At the LDA level, Y4Al4Ge3Si in Amm2 shows a formation energy per atom of -0.73 eV atom⁻¹.

According to r2SCAN, antiperovskite Mn3PdN (antiferromagnetic order between adjacent (111) planes) has a mean density of states in a window of roughly ±0.4 eV centred on E_F of 0.711 states/eV per atom and a maximum atom-resolved spin moment of 3.521 μB.

At the r2SCAN level, CuIn in No. 221 (remark: doubtful) shows a mean Fermi speed of 11.39 10⁵ m/s.

According to RPBE, HfSi2O6 in No. 21 (pressure: 3 GPa) has a mean atomic volume of 16.9 Å3/atom.

According to SevenNet-l3i5 (machine-learned potential), Sr2LaTaO6 in No. 25 has a mean atomic volume of 17.9 Å3/atom.

In the lab, unstrained BaPt2S3 (P41212) shows a = 6.765, c = 12.349 Å (diffraction). At the PBE level, BaPt2S3 in No. 92 (-0.8% (001) biaxial strain) shows a lattice parameter along the a axis of 6.812 Å, a c-axis lattice parameter of 12.48 Å, a theoretical density of 7.151 g/cm³, a mean distance to the closest neighbouring atom of 2.472 Å, a distance from platinum to the closest atom in its first coordination shell of 2.308 Å and a longest Pt bond length in the first coordination shell of 2.351 Å.

At the PBE level, gamma-TiH in P42/mmc (-1.5% biaxial strain in the (001) plane) shows a min. optical phonon freq. at Γ (imag. as negative) of 193.5 cm-1.

According to vdW-DF2, YTiO3 in No. 194 (remark: doubtful: it includes the strain energy of another functional's geometry) has a formation energy per atom of -3.60 eV atom⁻¹.

At the LDA level, PtSiC in No. 216 shows a mean atomic volume of 13.2 Å3/atom.

Measurements on NaCl (Fm-3m) find a volume of 21.99 Å³/atom (293 K, diffraction). At the PBE+D3(BJ) level, sodium chloride (NaCl) shows a mean atomic volume of 21.6 Å3/atom.

According to PBE, IrCo2Ni in No. 123 (pressure: 8 GPa) has a mean atomic volume of 11.6 Å3/atom.

At the r2SCAN level, Na3Li2CoF8 in No. 166 shows a maximum atom-resolved spin moment of 3.220 μB.